Computed values

α-elemental bismuth (112̄0) surface, 11.3 Å thick film | DFT-LDA | electron work function: 4.3 eV; vs experiment: Bi (R-3m): work function 4.22 eV (relatively uncertain value, photoemission)
Ti₂Hf (110) surface [No. 12], 11.5 Å thick film | DFT (PBE) | electron work function: 3.4 eV
Al₂Ni₂Co (010) surface [No. 44], 3.5 Å thick film | DFT (PBE) | electron work function: 4.5 eV
1T-platinum ditelluride (101̄0) surface, 7.0 Å thick film | PBE+D3(BJ)-ATM | electron work function: 4.8 eV; vs experiment: PtTe2 (1T, P-3m1): work function 4.65 eV (single crystal, (001) face, ultraviolet photoelectron spectroscopy)
TlMo₃Te₃ (101̄0) surface [No. 176], 8.4 Å thick film | DFT (PBEsol) | electron work function: 3.7 eV
α-moly disilicide (001) surface [No. 139], 11.7 Å thick film | DFT-LDA | electron work function: 4.7 eV; vs experiment: MoSi2 (I4/mmm): work function 4.73 eV
silicon dicarbide (112̄0) surface [No. 164], 8.7 Å thick film | RPBE | electron work function: 4.8 eV
C40 TaSi2 [P6422], (0001) surface, 6.6 Å film | r2SCAN meta-GGA | electron work function: 4.2 eV; vs experiment: TaSi2 (P6222): work function 4.71 eV (298 K)
SnHfS₂Se₂ [No. 6], 2D sheet, 1 ML | DFT-LDA | electron work function: 6.0 eV
TaTe2, sheet | DFT (PBEsol) | electron work function: 4.9 eV
Ga₂InTl₃C₃ (101̄0) surface [No. 189], 21.4 Å thick film | DFT (PBEsol) | electron work function: 3.8 eV
NbHf₂N₃ (001) surface [No. 71], 9.5 Å thick film | DFT (PBE) | electron work function: 3.0 eV
ReWB (110) surface [No. 69], 4.0 Å thick film | DFT (PBE) | electron work function: 4.3 eV
VPtNi [Imm2], (010) surface, 3.7 Å film | DFT (PBE) | electron work function: 4.7 eV
Al3Co [Pm-3m], (111) surface, 10.8 Å film | r2SCAN meta-GGA | electron work function: 4.3 eV
TiAl2, (001) film, about 12 Å thick | WC | electron work function: 4.3 eV
Mo [Im-3m], (001) surface, 9.5 Å film | DFT (PBE) | electron work function: 3.9 eV; vs experiment: work function 4.53 eV (bcc, single crystal, (001) face)
FeB-type manganese monoboride (001) surface [No. 62], 6.2 Å thick film | DFT (PBE) | electron work function: 4.7 eV
WTiTe₈ (110) surface [No. 89], 9.1 Å thick film | WC | electron work function: 4.0 eV
RuCo2, (100) film, about 9 Å thick ({10-12} on the underlying hexagonal axes), with Ir for the outermost Co | DFT (PBEsol) | electron work function: 5.2 eV
AlIn₂NSb₂ (100) surface [No. 119], 8.2 Å thick film | DFT (PBE) | electron work function: 4.2 eV
ordered NiP₀.₅As₀.₅ (112̄0) surface [No. 187], 5.2 Å thick film | DFT (PBEsol) | electron work function: 4.8 eV
ordered W₀.₅Mo₀.₅ (010) surface [No. 65], 18.0 Å thick film | r2SCAN meta-GGA | electron work function: 4.7 eV
Ga2AuBi3 [P6/mmm], (11-20) surface, 10.9 Å film | PBE+D3(BJ) | electron work function: 4.2 eV
Ni5CuAl6 [Cmmm], (010) surface, 12.2 Å film | DFT (PBEsol) | electron work function: 4.8 eV
TaSnTiS₆ [No. 146], 2D sheet, 2L | rev-vdW-DF2 (remark: doubtful) | electron work function: 5.9 eV
TiZrHfN₃ (010) surface [No. 44], 4.4 Å thick film | DFT (PBE) | electron work function: 2.5 eV
ordered Ta₀.₅Nb₀.₅N (100) surface [No. 44], 8.8 Å thick film | DFT (PBEsol) | electron work function: 4.3 eV
sulphur (112̄0) surface [No. 221], 16.0 Å thick film | DFT (PBEsol) | electron work function: 5.1 eV; vs experiment: S (Fddd): work function 5.4 eV
CuAl₂ (001) surface [No. 12], 18.0 Å thick film | DFT (PBEsol) | electron work function: 4.4 eV
AuLa (010) surface [No. 63], 5.7 Å thick film | r2SCAN meta-GGA | electron work function: 2.6 eV
ordered FeTe₀.₅Se₀.₅ (112̄0) surface [No. 166], 7.3 Å thick film | RPBE (remark: doubtful) | electron work function: 4.2 eV